Crystal; Symmetry; Case; Method; Remark; Result; measured
CoNiGeSi; Pmn21; -; r2SCAN meta-GGA; -; density of states within about 0.2 eV of the Fermi level 0.356 states/eV per atom; -
GaAl3Sb2As2; Amm2; -; DFT (PBEsol); -; volume 25.9 Å³ per atom; -
BaFe2OS2; Pmmn; (100) surface, 5.8 Å film; DFT (PBEsol); -; electron affinity 3.59 eV; -
ScAlAs2; R-3m; Sn_{Al}, site fraction 1/7; revPBE; -; density of states within about 0.4 eV of the Fermi level 0.276 states/eV per atom; -
Hf2Zr3N5; C2/m; neutral Hf vacancy, 30-atom cell, from the pure elements; r2SCAN meta-GGA; -; formation energy 2.04 eV; -
W6Mo; C2/m; -; PET-OMat-S (machine-learned potential); -; formation energy 0.00 eV per atom; -
B1 ZrN; -; -; r2SCAN meta-GGA; doubtful: the k-mesh, or the interpolation on it, may be too coarse; density of states within about 0.4 eV of the Fermi level 0.305 states/eV per atom; -
YScAl2N4; Pmm2; -; WC; -; electron effective mass 0.36 electron masses; -
Hf4TiCrN6; Cmmm; -; DFT (PBE); -; formation energy -1.54 eV per atom; -
TiVSi4; C2; -; DFT (PBEsol); -; density of states within about 0.4 eV of the Fermi level 0.483 states/eV per atom; -
SnSSe; P3m1; two-dimensional (2D) nanosheet, number of layers: 2; PBE0@PBE; -; computed band gap 2.17 eV; SnSSe (alloy, P-3m1): band gap = 1.59 eV (nanostructure, diffuse reflectance)
CuPt-ordered In0.5Ga0.5Sb (11-20) surface; -; 4.5 Å thick layer; HSE06+D3(BJ); -; ionization energy 5.20 eV; -
ZrTi5N6; C2/m; -; r2SCAN+rVV10; -; density of states within about 0.4 eV of the Fermi level 0.394 states/eV per atom; -
PtPdSi2; P21/m; at a (010) biaxial strain of -3%, indices referred to the ordered structure's axes; optB88-vdW; -; density of states within about 0.4 eV of the Fermi level 0.230 states/eV per atom; -
Pb3SnI8; P2/m; sheet, 1 layer; PBE+D3(BJ); -; formation energy -0.83 eV per atom; -
RuAl; R-3m; neutral Ru_{Al}, (111)-oriented, in-plane biaxial strain of +1%, supercell size 32 atoms; revPBE; -; density of states within about 0.4 eV of the Fermi level 0.827 states/eV per atom; -